Simulation summary

K5AgTe3 (P-62m), at 2 GPa; PET-MAD-S 1.6 (machine-learned potential); mean atomic volume: 37.1 Å^3/atom
Hf2TiCN2 (I4mm), +1% equibiaxial strain in (001); MACE-MPA-0 (machine-learned potential); mean atomic volume: 11.4 Å^3/atom
CsKHfF6 (P3m1); GGA-PBE; mean atomic volume: 19.2 Å^3/atom
Zr2TiN3 (C2/m), ordered C2/m structure with 50% unlike-atom pairs; GGA-PBE; mean atomic volume: 11.4 Å^3/atom
ordered Hf0.5Zr0.5NbO4 (C222); SevenNet-0 (machine-learned potential); mean atomic volume: 14.0 Å^3/atom
ordered Ba0.5Sr0.5ZrO3 (Pmm2), [001] axis strained uniaxially by +3%; GGA-PBEsol; mean atomic volume: 14.6 Å^3/atom
TaWSe2Te2 (P-6m2), +1.5% equibiaxial strain in (0001); PBE+D3(BJ); mean atomic volume: 22.8 Å^3/atom
TiSiC2 (P6_3mc); PET-OMat-S+D3(BJ) (machine-learned potential); mean atomic volume: 11.6 Å^3/atom
CoAg2Al3 (P3m1), collinear AFM, moments changing sign from one (10-10) plane to the next; GGA-PBEsol; mean atomic volume: 14.9 Å^3/atom
elemental tin (Sn) (Fmmm); rev-vdW-DF2; mean atomic volume: 27.5 Å^3/atom; vs lab value: Sn (I41/amd): volume = 27.05 Å³/atom (diffraction)
Al2TeSe (P-6m2); PET-OMAD-S+D3(BJ) (machine-learned potential); mean atomic volume: 26.1 Å^3/atom
ordered Sn0.5Ge0.5S1.5Se0.5 (Ima2); r²SCAN; mean atomic volume: 22.6 Å^3/atom
MnRhSi (Pnma); GGA-PBEsol; mean atomic volume: 13.2 Å^3/atom
Zr5NiSb9 (P4/n); GGA-PBE; mean atomic volume: 23.3 Å^3/atom
In2Ga3AsN4 (P1); GGA-PBEsol; mean atomic volume: 14.7 Å^3/atom
ordered Hf0.5Zr0.5O2 (I4_1/amd); SevenNet-0 (machine-learned potential); mean atomic volume: 11.1 Å^3/atom